r²SCAN run on triclinic NiO₂F₂ (P1̄, triclinic), ε_[010] = -1.2%, uniaxial finished: computed E_g (direct) = 1.042 eV
PBEsol+D3 run on CdHg2ZnTe4 (Pmm2) finished: computed E_g (direct) = 0.188 eV
TASK run on r-boron nitride (R3m, rhombohedral) finished: computed E_g (direct) = 6.324 eV; vs measured: BN (hexagonal layered, P63/mmc): smallest direct gap 6.36 eV (film, 300 K, photocurrent excitation spectroscopy)
B1WC run on trigonal TiCsO₆Cl (P312, trigonal), +2.4% (0001) biaxial strain, out-of-plane dimension fixed finished: computed E_g (direct) = 2.719 eV
B1WC run on CdB2SiO6 (R-3), on the lattice of CdB2GeO6 finished: computed E_g (direct) = 5.510 eV
DD-RSH-CAM+SOC run on orthorhombic Hf₂BiNaO₆ (Imm2, orthorhombic) finished: computed E_g (direct) = 4.733 eV
HSE run on ZnV2O6 (Amm2), at 8 GPa finished: computed E_g (direct) = 3.290 eV; vs measured: ZnV2O6 (C2/m) at ambient pressure: smallest direct gap 2.6 eV (powder, diffuse reflectance)
HSE run on trigonal LiCsTeCl₆ (P312, trigonal), under 4 GPa finished: computed E_g (direct) = 3.260 eV